Simulation summary

Formula	Space group	System	lab value	Theory	Remark	Result
cubic TiZrSr<sub>2</sub>O<sub>6</sub>	#225	-	-	SevenNet-0 (machine-learned potential)	-	formation energy -3.20 eV/atom
rhombohedral Ga<sub>7</sub>P<sub>6</sub>As	#160	-	-	LDA	-	formation energy -0.41 eV/atom
Ga3P2As	P3m1	+1.6% biaxial strain in the (0001) plane, other dimensions held	-	LDA+SOC	-	hole mass (harmonic mean over directions) 0.134 m_e
cubic rubidium tin iodide	#221	-	-	GGA-PBE	-	formation energy -1.01 eV/atom
MgHfTiO5	Amm2	-3.6% uniaxial strain along [001]	-	GGA-PBEsol	-	volume 12.0 Å³/atom
trigonal Ga<sub>3</sub>AsSb<sub>2</sub>	#156	-	-	GGA-PBE	-	formation energy -0.20 eV/atom
hexagonal FeVGe	#189	-	-	PET-OMat-S (machine-learned potential)	-	bulk modulus 157 GPa
Li2IrZn	F-43m	-	-	rev-vdW-DF2	-	density of states within about 0.2 eV of the Fermi level 0.317 states/eV per atom; mean Fermi velocity 5.871 10⁵ m/s
trigonal ScInCu<sub>2</sub>O<sub>4</sub>	#162	+3% [0001] uniaxial strain	-	GGA-PBEsol	-	theoretical band gap 0.96 eV
Si5GeP8	Pm	-	-	LAK	doubtful: it includes the strain energy of another functional's geometry	formation energy 0.02 eV/atom
WMoTe4	P-6m2	+1.6% biaxial strain in the (0001) plane, other dimensions held	-	rev-vdW-DF2	-	mean distance to the nearest neighbour 2.752 Å; shortest distance from Mo to its first shell of neighbours 2.750 Å; longest distance from Mo to its first shell of neighbours 2.750 Å
trigonal Ga<sub>2</sub>PAs	#156	-3% biaxial strain in (10-10), no Poisson relaxation	GaP0.5As0.5 (alloy, F-43m): smallest direct gap = 2.04 eV (polycrystal, 1e+17 carriers per cm³, 300 K, electroreflectance)	GW (G0W0 from PBE)	-	theoretical smallest direct gap 1.497 eV
monoclinic InSc<sub>6</sub>N<sub>7</sub>	#12	-	-	GGA-PBE	doubtful: it includes the strain energy of another functional's geometry	formation energy -1.80 eV/atom
monoclinic Al<sub>3</sub>B<sub>5</sub>As<sub>8</sub>	#6	-	-	rev-vdW-DF2	-	density 4.469 g/cm³; mean distance to the nearest neighbour 2.081 Å; lattice constant a 8.428 Å; lattice constant b 3.488 Å; lattice constant c 9.290 Å; β of the conventional cell 92.56 °
cubic HgAuPd<sub>2</sub>	#225	-	-	SevenNet-l3i5 (machine-learned potential)	without LO-TO splitting	highest zone-center phonon frequency 143 cm-1
tetragonal TiZrBa<sub>2</sub>O<sub>6</sub>	#99	-3.6% biaxial strain in (001), no Poisson relaxation	-	PBEsol+U	doubtful	hole mass (harmonic mean over directions) 1.171 m_e
3C-SiC	F-43m	-	shear modulus = 168.3 GPa (β, cubic), Young's modulus = 400 GPa (β, ceramic), C11 = 399 GPa (3C, Brillouin spectroscopy), C12 = 142 GPa (cubic), C44 = 256 GPa (zinc blende (3C, beta), quoted earlier experiment)	RPBE	-	shear modulus (Hill average) 190.1 GPa; Young's modulus (Hill average) 438.5 GPa; elastic constant C11 387.6 GPa; elastic constant C12 122.5 GPa; elastic constant C44 242.1 GPa
Cd3ZnS2Se2	R3m	+1.5% biaxial strain in the (11-20) plane	-	PET-OMat-S (machine-learned potential)	-	volume 26.9 Å³/atom
orthorhombic Mo<sub>2</sub>W<sub>2</sub>Nb<sub>3</sub>	#42	under biaxial strain of +1.5% in the (001) plane	-	PET-OMat-S (machine-learned potential)	-	volume 17.1 Å³/atom
trigonal GaInSb<sub>2</sub>	#156	-	-	PET-MAD-S 1.6 (machine-learned potential)	-	lowest optical phonon at the zone centre (negative if imaginary) 40.67 cm⁻¹
rhombohedral BTO	-	under biaxial strain of +1.5% in the (0001) plane	unstrained BaTiO3 (tetragonal, P4mm): smallest direct gap = 3.13 eV (single crystal, 298 K, from k^2 extrapolation, optical absorption edge)	GGA-PBEsol	-	theoretical smallest direct gap 2.801 eV
hexagonal In<sub>4</sub>O<sub>4</sub>SeS	#187	under biaxial strain of +1% in the (0001) plane	-	GGA-PBEsol	-	volume 15.3 Å³/atom
rhombohedral HgCdS<sub>2</sub>	#160	-	-	Stillinger-Weber (force field)	-	shear modulus (Hill average) 32.33 GPa; Young's modulus (Hill average) 83.13 GPa; elastic constant C11 110.9 GPa; elastic constant C12 42.70 GPa; elastic constant C13 39.85 GPa; elastic constant C33 115.3 GPa
cubic iron germanium sulfide	#227	under biaxial strain of -1.6% in the (001) plane	-	GGA-PBEsol	-	volume 15.6 Å³/atom
trigonal magnesium silicon nitride	#156	under biaxial strain of +1% in the (0001) plane	-	GGA-PBE	-	volume 11.3 Å³/atom
orthorhombic Al<sub>4</sub>PAs<sub>3</sub>	#38	-	-	LDA	-	volume 22.0 Å³/atom
trigonal magnesium germanium nitride	#156	-1.5% [0001] uniaxial strain	-	MACE-MPA-0 (machine-learned potential)	-	lowest optical phonon at the zone centre (negative if imaginary) 154.2 cm⁻¹
orthorhombic NbZrGe<sub>4</sub>	#22	-	-	PET-MAD-S 1.6 (machine-learned potential)	without LO-TO splitting	highest zone-center phonon frequency 279 cm-1
tetragonal In<sub>2</sub>Sc<sub>3</sub>Sr<sub>3</sub>C<sub>2</sub>	#115	-	-	r²SCAN	-	volume 24.7 Å³/atom
trigonal SnTiS<sub>4</sub>	#164	under biaxial strain of +1.6% in the (0001) plane	-	LDA	-	volume 20.1 Å³/atom
B4 magnesium oxide	-	under biaxial strain of +2% in the (11-20) plane	-	GGA-PBEsol	-	strain normal to the (11-20) plane -1.908 %
trigonal Zn<sub>3</sub>HgSe<sub>2</sub>Te<sub>2</sub>	#156	under biaxial strain of +3% in the (0001) plane	-	PBEsol+D3(BJ)	-	volume 27.6 Å³/atom